{"compound": "Fe-Co compound Fe7Co", "space_group": "R-3m", "method": "AM05", "electronic DOS in a window of about ±0.2 eV centered on the Fermi energy [states/eV per atom]": 0.769, "spin polarization P close to the Fermi level [%]": 20.05, "highest spin magnetic moment among all atomic sites [Bohr magnetons]": 2.542}
{"compound": "Ba4CaSe5", "space_group": "R-3m", "method": "PBEsol", "elastic stiffness c13 [GPa]": 31.19, "elastic stiffness c33 [GPa]": 65.82, "elastic stiffness c44 [GPa]": 32.98, "VRH Poisson's ratio": 0.263, "longitudinal wave speed c_L in a polycrystal [km s⁻¹]": 3.857, "polycrystalline shear wave velocity [km s⁻¹]": 2.188}
{"compound": "Sr2Ag2PAs", "space_group": "P-6m2", "method": "PET-OMat-S (machine-learned potential)", "elastic stiffness c44 [GPa]": 26.91, "VRH Poisson's ratio": 0.248, "longitudinal wave speed c_L in a polycrystal [km s⁻¹]": 4.137, "polycrystalline shear wave velocity [km s⁻¹]": 2.394, "Debye temperature Θ_D from the average sound velocity [K]": 271.8}
{"compound": "Ni-Ag-In compound NiAgIn4", "space_group": "P4/mmm", "system": "P = 3 GPa", "method": "r2SCAN-L", "cell volume per atom [Å³ per atom]": 21.3}
{"compound": "zirconium titanium nitride ZrTi7N4", "space_group": "Imm2", "method": "PET-OMat-S (machine-learned potential)", "cell volume per atom [Å³ per atom]": 12.9}
{"compound": "Sc-Hf-Pt compound ScHf2Pt3", "space_group": "P4/mmm", "method": "r2SCAN+SOC", "electronic DOS in a window of about ±0.2 eV centered on the Fermi energy [states/eV per atom]": 0.695}
{"compound": "Sr-Cu-Ag compound SrCu2Ag3", "space_group": "R3m", "method": "MACE-MPA-0 (machine-learned potential)", "cell volume per atom [Å³ per atom]": 20.0}
{"compound": "lanthanum lutetium copper oxide LaLuCu2O4", "space_group": "P-3m1", "method": "PBEsol", "theoretical VBM–CBM gap [eV]": 2.48}
{"compound": "Al4BAs5", "space_group": "R3m", "method": "PET-OMat-S (machine-learned potential)", "elastic stiffness c44 [GPa]": 37.92, "VRH Poisson's ratio": 0.257, "Vickers hardness predicted by an empirical model [GPa]": 6.352, "longitudinal wave speed c_L in a polycrystal [km s⁻¹]": 5.834, "polycrystalline shear wave velocity [km s⁻¹]": 3.338, "Debye temperature Θ_D from the average sound velocity [K]": 395.9}
{"compound": "lanthanum thallium carbide La3TlC", "space_group": "Pm-3m", "method": "PBEsol", "electronic DOS in a window of about ±0.2 eV centered on the Fermi energy [states/eV per atom]": 0.716, "shear modulus (VRH average) [GPa]": 37.15, "polycrystalline Young's modulus (Hill) [GPa]": 92.56, "elastic stiffness c11 [GPa]": 114.8, "elastic stiffness c12 [GPa]": 33.60, "elastic stiffness c44 [GPa]": 35.01}
{"compound": "InAl2P2As", "space_group": "I-4m2", "method": "PBEsol", "remark": "doubtful", "effective mass of electrons [m₀]": 0.33}
{"compound": "ytterbium silver platinum antimonide Yb2AgPtSb2", "space_group": "P-4m2", "method": "r2SCAN", "remark": "doubtful", "electronic DOS in a window of about ±0.4 eV centered on the Fermi energy [states/eV per atom]": 5.309, "mixing enthalpy with respect to F-43m YbPtSb and F-43m YbAgSb [meV per atom]": -12.47}
{"compound": "hafnium zirconium oxide HfZrO", "space_group": "P3m1", "system": "strained +1.2% in shear between [0001] and [1-100]", "method": "PBEsol", "theoretical VBM–CBM gap [eV]": 0.00}
{"compound": "chalcopyrite CuTlTe2", "system": "-0.5% isotropic strain within the (001) plane", "method": "PET-MAD-S 1.6 (machine-learned potential)", "cell volume per atom [Å³ per atom]": 31.3}
{"compound": "Al3B3As4Sb2", "space_group": "P3m1", "method": "r2SCAN", "enthalpy of formation [eV atom⁻¹]": 0.03}
{"compound": "V-Mo-W compound V4Mo3W", "space_group": "Fmmm", "method": "r2SCAN+rVV10", "electronic DOS in a window of about ±0.2 eV centered on the Fermi energy [states/eV per atom]": 0.892}
{"compound": "titanium nitride TiN", "method": "HISS", "electronic DOS in a window of about ±0.2 eV centered on the Fermi energy [states/eV per atom]": 0.307, "⟨v_F⟩ [10⁵ m/s]": 9.707}
{"compound": "Ru-Pt compound RuPt4", "space_group": "I4/m", "method": "SevenNet-l3i5 (machine-learned potential)", "remark": "without LO-TO splitting", "highest phonon wavenumber at q = 0 (without LO–TO splitting) [1/cm]": 164}
{"compound": "Ag-La-Cu compound AgLaCu", "space_group": "P4/nmm", "system": "same cell size and shape as MgLaCu", "method": "PBEsol", "ab-plane electron-phonon resistivity at 300 K [uOhm cm]": 36.72, "phonon resistivity ρ_ph parallel to c at T = 300 K [uOhm cm]": 79.83, "electron-phonon coupling constant λ": 0.635, "electron mean free path at 300 K [nm]": 3.212}
{"compound": "Pd", "method": "GFN1-xTB (tight binding)", "cell volume per atom [Å³ per atom]": 15.8, "lab value": "volume 14.71 Å³/atom (diffraction)"}
{"compound": "Cs-K-Au compound Cs3KAu4", "space_group": "Pm-3m", "method": "r2SCAN", "remark": "without LO-TO splitting", "highest phonon wavenumber at q = 0 (without LO–TO splitting) [1/cm]": 69}
{"compound": "Pt-Pd-Li compound PtPd2Li", "space_group": "P4/mmm", "method": "PBEsol", "elastic stiffness c13 [GPa]": 147.6, "elastic stiffness c33 [GPa]": 232.6, "elastic stiffness c44 [GPa]": 97.80, "polarization-averaged intraband plasma energy [eV]": 5.833, "intraband plasma energy for polarisation parallel to the basal plane [eV]": 5.541, "Drude plasma energy ħω_p along the c axis [eV]": 6.377}
{"compound": "Hf-Ti-Ta-Pd compound HfTiTaPd", "space_group": "P4mm", "method": "PBEsol", "compression modulus [GPa]": 162}
{"compound": "Mg-Hf-Ni-Zn compound MgHfNiZn", "space_group": "F-43m", "method": "HSE06", "remark": "without LO-TO splitting", "highest phonon wavenumber at q = 0 (without LO–TO splitting) [1/cm]": 278}
{"compound": "ytterbium manganese antimonide YbMn2Sb2", "space_group": "P-3m1", "method": "r2SCAN", "remark": "not the ground state", "electronic DOS in a window of about ±0.2 eV centered on the Fermi energy [states/eV per atom]": 1.109, "spin polarization P close to the Fermi level [%]": -16.68, "highest spin magnetic moment among all atomic sites [Bohr magnetons]": 4.365, "lab value": "ordered moment 3.6 μB (trigonal CaAl2Si2-type, for Mn, neutron diffraction)"}
{"compound": "Ge3C", "space_group": "P-6m2", "method": "PET-MAD-S 1.6 (machine-learned potential)", "lowest optical-branch frequency at the BZ center (negative for an imaginary mode) [1/cm]": 51.79}
{"compound": "barium gallium oxide BaGa2O4", "space_group": "P6322", "system": "same cell size and shape as BaAl2O4", "method": "HSE06+BSE", "n_BSE(589 nm)": 1.873}
{"compound": "Ba4N2HI", "space_group": "R-3m", "method": "PBEsol", "remark": "without LO-TO splitting", "highest phonon wavenumber at q = 0 (without LO–TO splitting) [1/cm]": 705}
{"compound": "Bi2AsSeS", "space_group": "C2/m", "method": "r2SCAN", "remark": "doubtful", "effective mass of electrons [m₀]": 0.20}
{"compound": "SnGePAs", "space_group": "R3m", "method": "PBEsol", "remark": "without LO-TO splitting", "highest phonon wavenumber at q = 0 (without LO–TO splitting) [1/cm]": 318}
{"compound": "BeZn3Se2STe", "space_group": "Cm", "method": "PBEsol", "total (electronic + ionic) dielectric constant": 10.0}
{"compound": "V10InGa", "space_group": "C2/m", "system": "+1% biaxial strain in the (100) plane", "method": "r2SCAN", "cell volume per atom [Å³ per atom]": 14.1}